Calculated properties

With PET-OMat-S (machine-learned potential), we obtain for In2GaSb3 [P3m1] a stiffness matrix element C44 of 16.49 GPa.
Calculations on Li4InGa3Se8 [R3m, No. 160] with MACE-MPA-0+D3(BJ) (machine-learned potential) yield a stiffness matrix element C44 of 11.16 GPa, a highest phonon frequency at q = 0 for the cell used in the calculation of 440.6 cm^-1, an E_mix (ref. LiInSe2 and LiGaSe2, both R3m) of 0.508 meV atom⁻¹, a VRH Poisson's ratio of 0.334, a speed of sound (longitudinal, polycrystalline) of 3.588 km s⁻¹ and a transverse wave speed c_T in a polycrystalline solid of 1.793 km s⁻¹.
Calculations on TiMo3C4 [P-6m2, No. 187] with MACE-MPA-0 (machine-learned potential) yield a stiffness matrix element C44 of 100.8 GPa and a highest phonon frequency at q = 0 for the cell used in the calculation of 610.6 cm^-1.
Calculations on Ti4InC2Sb [P-6m2] with PET-MAD-S 1.6 (machine-learned potential) yield a stiffness matrix element C44 of 83.79 GPa, a VRH Poisson's ratio of 0.226, a speed of sound (longitudinal, polycrystalline) of 6.185 km s⁻¹, a transverse wave speed c_T in a polycrystalline solid of 3.679 km s⁻¹ and a Debye temperature from elastic constants of 492.2 K.
With MACE-MPA-0 (machine-learned potential), we obtain for Hf2CO [R-3m, No. 166] a stiffness matrix element C44 of 93.08 GPa.
Calculations on KRb2Au3Sb2 [R-3m, No. 166] with PET-MAD-S 1.6 (machine-learned potential) yield a stiffness matrix element C44 of 7.19 GPa, a highest phonon frequency at q = 0 for the cell used in the calculation of 182.8 cm^-1, an E_mix (ref. Rb3Au3Sb2 and K3Au3Sb2, both R-3m) of 17.43 meV atom⁻¹, a VRH Poisson's ratio of 0.369, a speed of sound (longitudinal, polycrystalline) of 2.125 km s⁻¹ and a transverse wave speed c_T in a polycrystalline solid of 0.970 km s⁻¹.
With PET-OMAD-S (machine-learned potential), we obtain for MoSiC2 [P3m1, No. 156] a stiffness matrix element C44 of 41.28 GPa and a VRH Poisson's ratio of 0.354.
Calculations on chalcopyrite In0.5Ga0.5Sb with PBEsol (remark: doubtful) yield a stiffness matrix element C44 of 25.37 GPa, a VRH Poisson's ratio of 0.306, a Vickers hardness H_V from an empirical formula of 3.164 GPa, a speed of sound (longitudinal, polycrystalline) of 3.645 km s⁻¹, a transverse wave speed c_T in a polycrystalline solid of 1.926 km s⁻¹ and a Debye temperature from elastic constants of 203.1 K.
With SevenNet-l3i5 (machine-learned potential), we obtain for WMoN2 [P3m1] a stiffness matrix element C44 of 25.70 GPa and a VRH Poisson's ratio of 0.406.
With PET-OMat-S (machine-learned potential), we obtain for NaLiSc2Te4 [P4/mmm, No. 123] a stiffness matrix element C44 of 20.05 GPa.
With MACE-MPA-0 (machine-learned potential), we obtain for ordered AlAs0.5Sb0.5 [P3m1, No. 156] a stiffness matrix element C44 of 25.84 GPa.
Calculations on Fe2NiO3 [I4/mmm, No. 139] with PET-OMat-S (machine-learned potential) yield a stiffness matrix element C44 of 55.49 GPa.
With PBE, we obtain for Cs2KScH6 [Fm-3m, No. 225] a stiffness matrix element C44 of 12.05 GPa.
Calculations on Pb4SnSe4Te [R3m, No. 160] with PET-OMat-S (machine-learned potential) yield a stiffness matrix element C44 of 29.45 GPa, a VRH Poisson's ratio of 0.276, a speed of sound (longitudinal, polycrystalline) of 2.954 km s⁻¹, a transverse wave speed c_T in a polycrystalline solid of 1.643 km s⁻¹ and a Debye temperature from elastic constants of 174.1 K. Experiment gives Pb0.8Sn0.2Se0.8Te0.2 (alloy, Fm-3m) a Debye temperature of 189.3 K (from elastic constants, from measured sound speeds).
Calculations on Al4GaAs3Sb2 [R3m, No. 160] with MACE-MPA-0 (machine-learned potential) yield a stiffness matrix element C44 of 24.43 GPa, a highest phonon frequency at q = 0 for the cell used in the calculation of 338.3 cm^-1 and an E_mix (ref. Ga5As3Sb2 and Al5As3Sb2, both R3m) of 9.497 meV atom⁻¹.
Calculations on CoNiCu [I4mm, No. 107] with PET-OMat-S (machine-learned potential) yield a stiffness matrix element C44 of 111.5 GPa, a VRH Poisson's ratio of 0.307, a speed of sound (longitudinal, polycrystalline) of 5.554 km s⁻¹, a transverse wave speed c_T in a polycrystalline solid of 2.928 km s⁻¹ and a Debye temperature from elastic constants of 436.4 K.
Calculations on AlGa2As3 [I-4m2, No. 119] with PBE yield a stiffness matrix element C44 of 51.05 GPa, a VRH Poisson's ratio of 0.236, a speed of sound (longitudinal, polycrystalline) of 5.057 km s⁻¹, a transverse wave speed c_T in a polycrystalline solid of 2.973 km s⁻¹ and a Debye temperature from elastic constants of 341.8 K.
Calculations on ScTaO4 [I41md, No. 109] with MACE-MPA-0 (machine-learned potential) yield a stiffness matrix element C44 of 89.74 GPa.
With PET-OMat-S (machine-learned potential), we obtain for In3Al2P4As [R3m] a stiffness matrix element C44 of 30.22 GPa.
With PET-OMat-S+D3(BJ) (machine-learned potential), we obtain for Ga8Te2SeS5 [P3m1, No. 156] a stiffness matrix element C44 of 8.70 GPa and a highest phonon frequency at q = 0 for the cell used in the calculation of 328.0 cm^-1.
With PET-OMat-S (machine-learned potential), we obtain for InVC2 [R3m, No. 160] a stiffness matrix element C44 of 28.56 GPa.
With MACE-MPA-0 (machine-learned potential), we obtain for Sc3P2 [P4/m, No. 83] a stiffness matrix element C44 of 57.34 GPa.
With rigid-ion Morse (force field), we obtain for Zn2SnSiO6 [R-3, No. 148] a stiffness matrix element C44 of 39.63 GPa, a highest phonon frequency at q = 0 for the cell used in the calculation of 857.0 cm^-1, a VRH Poisson's ratio of 0.336, a speed of sound (longitudinal, polycrystalline) of 5.490 km s⁻¹, a transverse wave speed c_T in a polycrystalline solid of 2.727 km s⁻¹ and a Debye temperature from elastic constants of 418.5 K.
With PBE, we obtain for BaSc2B2O7 [R32] a stiffness matrix element C44 of 7.92 GPa, a highest phonon frequency at q = 0 for the cell used in the calculation of 1192 cm^-1, a VRH Poisson's ratio of 0.388, a speed of sound (longitudinal, polycrystalline) of 5.743 km s⁻¹, a transverse wave speed c_T in a polycrystalline solid of 2.461 km s⁻¹ and a Debye temperature from elastic constants of 315.5 K.
Calculations on LiInTe2 [P3m1] with PET-OMat-S+D3(BJ) (machine-learned potential) yield a stiffness matrix element C44 of 7.22 GPa, a VRH Poisson's ratio of 0.337, a speed of sound (longitudinal, polycrystalline) of 2.787 km s⁻¹, a transverse wave speed c_T in a polycrystalline solid of 1.383 km s⁻¹ and a Debye temperature from elastic constants of 145.9 K.
With PET-MAD-S 1.6+D3(BJ) (machine-learned potential), we obtain for ordered Ga0.5Al0.5Te [P3m1, No. 156] a stiffness matrix element C44 of 9.29 GPa.
With PET-OMat-S (machine-learned potential), we obtain for ordered FeSe0.5Te0.5 [P-6m2, No. 187] a stiffness matrix element C44 of 13.14 GPa.
Calculations on BaCuZnAs2 [I-4m2, No. 119] with PET-OMat-S (machine-learned potential) yield a stiffness matrix element C44 of 21.64 GPa and a VRH Poisson's ratio of 0.324.
With SevenNet-0 (machine-learned potential), we obtain for InAlO3 [R32] a stiffness matrix element C44 of 68.56 GPa, a VRH Poisson's ratio of 0.317, a speed of sound (longitudinal, polycrystalline) of 6.948 km s⁻¹, a transverse wave speed c_T in a polycrystalline solid of 3.595 km s⁻¹ and a Debye temperature from elastic constants of 540.2 K.
With SevenNet-l3i5 (machine-learned potential), we obtain for HfWN2 [P-6m2] (remark: doubtful: it relaxed to a cell whose proportions differ from the given one's by over 8%) a stiffness matrix element C44 of 116.3 GPa, a VRH Poisson's ratio of 0.397, a speed of sound (longitudinal, polycrystalline) of 5.631 km s⁻¹, a transverse wave speed c_T in a polycrystalline solid of 2.329 km s⁻¹ and a Debye temperature from elastic constants of 353.1 K.
Calculations on ordered Mg0.5Zn0.5O [P3m1, No. 156] with SevenNet-0 (machine-learned potential) yield a stiffness matrix element C44 of 43.09 GPa, a VRH Poisson's ratio of 0.341, a speed of sound (longitudinal, polycrystalline) of 6.667 km s⁻¹, a transverse wave speed c_T in a polycrystalline solid of 3.275 km s⁻¹ and a Debye temperature from elastic constants of 474.2 K.
With MACE-MPA-0 (machine-learned potential), we obtain for B3N2P [P3m1, No. 156] a stiffness matrix element C44 of 160.2 GPa, a VRH Poisson's ratio of 0.278 and a Vickers hardness H_V from an empirical formula of 20.39 GPa.